DFT results

* ordered Mg₀.₂₅Cd₀.₇₅S₀.₇₅Se₀.₂₅ (space group P3m1, no. 156): WC theoretical energy band gap 0.93 eV
* RhCu₇ (space group Fm-3m, no. 225): PBEsol+SOC density of states N(E) averaged over approximately EF ± 0.2 eV 0.472 states/eV per atom
* KSrHf2O6 (space group P4/mmm): r2SCAN heat of formation -3.16 eV per atom
* Rb₅AuI₄ (space group I4/mmm, no. 139): AM05 V/N 50.4 A^3/atom
* NiO (space group R-3m, no. 166): r2SCAN heat of formation -1.20 eV per atom [lab value: formation enthalpy = -239.7 kJ/mol (powder, 298 K, experimental value from Kubaschewski's thermochemical tables)]
* FrTlIBr (space group P2/m): r2SCAN maximum zone-centre vibrational frequency of the computational cell 75.45 1/cm, formation energy referenced to the R-3m phases of FrTlBr₂ and FrTlI₂ 16.44 meV per atom
* ordered MgSe₀.₅S₀.₅ (space group P4/mmm, no. 123), 3:3 superlattice: r2SCAN+D4 theoretical energy band gap 2.83 eV
* beta-Nb₂N (space group P-31m, no. 162): PBEsol theoretical energy band gap 0.00 eV [lab value: Nb2N (phase not stated): band gap = 0 eV (a metal, no gap)]
* Ir₅Al₄Ge (space group P4/mmm, no. 123), +2% uniaxial strain parallel to [110]: HISS theoretical energy band gap 0.00 eV
* AlTaO₄ (space group P2/c, no. 13): PBEsol V/N 10.1 A^3/atom [lab value: AlTaO4 (C2/m): volume = 11.73 Å³/atom (diffraction)]
* InGa₅P₅Sb (space group P3m1, no. 156), biaxial ε∥ = +1.2%, (0001) plane: PBEsol V/N 22.7 A^3/atom
* Pt₂Au₃ (space group R-3m, no. 166): OFR2 V/N 16.2 A^3/atom